DFT results

[HSE06] chalcopyrite LiInTe2 (I-42d): theoretical energy gap = 2.14 eV; vs expt.: band gap 1.5 eV (tetragonal, direct)
[PBE] TiZrO4(100) surface (I-4m2, tetragonal), 3.9 Å slab: theoretical energy gap = 3.72 eV; vs expt.: bulk TiZrO4 (alloy, Pbcn): band gap 3.65 eV (diffuse reflectance at room temperature)
[HSE06@PBE] Al4As3P (P-43m, cubic): theoretical energy gap = 2.00 eV
[LDA] β-MoSi2 (P6_222, hexagonal) (remark: doubtful: the gap is so narrow that the bands may be crossed or inverted): theoretical energy gap = 0.04 eV
[PBE] Ga3Pt2 (P-3m1, trigonal): theoretical energy gap = 0.00 eV
[HSEsol] GaAlN2 (R3m), (11-20) surface, 6.3 Å film: theoretical energy gap = 3.23 eV
[HSEsol] SnC (P63mc), (10-10) surface, 12.3 Å film, hydrogen-capped: theoretical energy gap = 2.48 eV
[HSE06] SnGeSi2O8 (C2, monoclinic): theoretical energy gap = 5.16 eV
[PBEsol] collapsed tetragonal Fe2CaAs2(101) surface (I4/mmm, tetragonal), 3.7 Å slab (remark: doubtful): theoretical energy gap = 0.28 eV
[PBE] CaSrF4 (R-3m, rhombohedral): theoretical energy gap = 6.83 eV
[HSE06] BiPb2Sr2As2Cl3 (Cm, monoclinic) (remark: doubtful: the step to a band edge, which was taken from another method's bands, may not hold here): theoretical energy gap = 0.44 eV
[AM05] Zn4HgSe4Te(100) surface (Imm2, orthorhombic), 6.3 Å slab: theoretical energy gap = 1.51 eV
[HSE06@PBE] MoWTe4 (Cm, monoclinic), sheet, 1 ML: theoretical energy gap = 1.64 eV
[LAK] Al3PAs2(010) surface (Imm2, orthorhombic), 6.0 Å slab: theoretical energy gap = 0.87 eV
[PBE] rhombohedral GeSe: theoretical energy gap = 0.49 eV; vs expt.: GeSe (Pnma): band gap 1.08 eV (powder, optical reflectance)
[PBE] PbCdSSe (R3m), (11-20) surface, 8.3 Å film: theoretical energy gap = 1.46 eV
[PBE] corundum-type In2O3 (R-3c), (0001) surface, 4.9 Å film: theoretical energy gap = 1.25 eV; vs expt.: bulk In2O3 (corundum type, R-3c): band gap 3.0 eV (approximate)
[PBE+D3(BJ)] CdZn3O4 (Pm-3m, cubic): theoretical energy gap = 0.00 eV; vs expt.: CdZn3O4 (alloy, P63mc): band gap 2.46 eV (film, near-band-edge luminescence)
[HSE06@PBE] tetragonal LiBO2(110) surface, 8.9 Å slab: theoretical energy gap = 7.09 eV; vs expt.: bulk LiBO2 (P21/c): optical gap 7.56 eV (vacuum-UV transmission cutoff)
[PBE0@PBE] LiBaTeF(100) surface (P4/nmm, tetragonal), 8.9 Å slab: theoretical energy gap = 3.38 eV
[PBE] CuCo (P4/mmm, tetragonal): theoretical energy gap = 0.00 eV
[PBE+D3] rutile GeO2(100) surface (P4_2/mnm, tetragonal), 11.1 Å slab: theoretical energy gap = 2.10 eV; vs expt.: bulk GeO2 (rutile, P42/mnm): band gap 4.6 eV
[HSE06] GeBiSbTe4 (C2/m, monoclinic), sheet, 2-layer-thick film: theoretical energy gap = 0.82 eV; vs expt.: bulk GeBiSbTe4 (trigonal, R-3m): band gap 0.2 eV
[r2SCAN+rVV10] YAuGe (P63mc), (11-20) surface, 8.8 Å film: theoretical energy gap = 0.00 eV; vs expt.: bulk YAuGe (P63mc): band gap 0 eV (a metal, no gap)
[HSE06@PBE] MgCd2ZnTeS3 (P1): theoretical energy gap = 2.33 eV
[PBE] Ga2ZnP2I2, sheet: theoretical energy gap = 1.82 eV
[r2SCAN] BP, (110) film, about 10 Å thick, with Sb for the outermost P: theoretical energy gap = 0.00 eV
[r2SCAN+rVV10] MgSn5O6 (Cm): theoretical energy gap = 0.94 eV
[non-SCC DFTB+LJ (tight binding)] BN (Fmm2, orthorhombic), sheet, 3-layer-thick film: theoretical energy gap = 3.80 eV; vs expt.: BN (hexagonal, P63/mmc): band gap 5.9 eV (monolayer, 298 K, approximate value)
[PBE] GeSe2(110) surface (I-42d, tetragonal), 10.7 Å slab: theoretical energy gap = 1.41 eV; vs expt.: bulk GeSe2 (amorphous): optical gap 2.1 eV (298 K)
[HSE06@PBE] Cd3Se2Te (Cmc21), (110) surface, 4.3 Å film: theoretical energy gap = 2.92 eV
[HSE06] YKF2I2 (R3m, rhombohedral): theoretical energy gap = 1.24 eV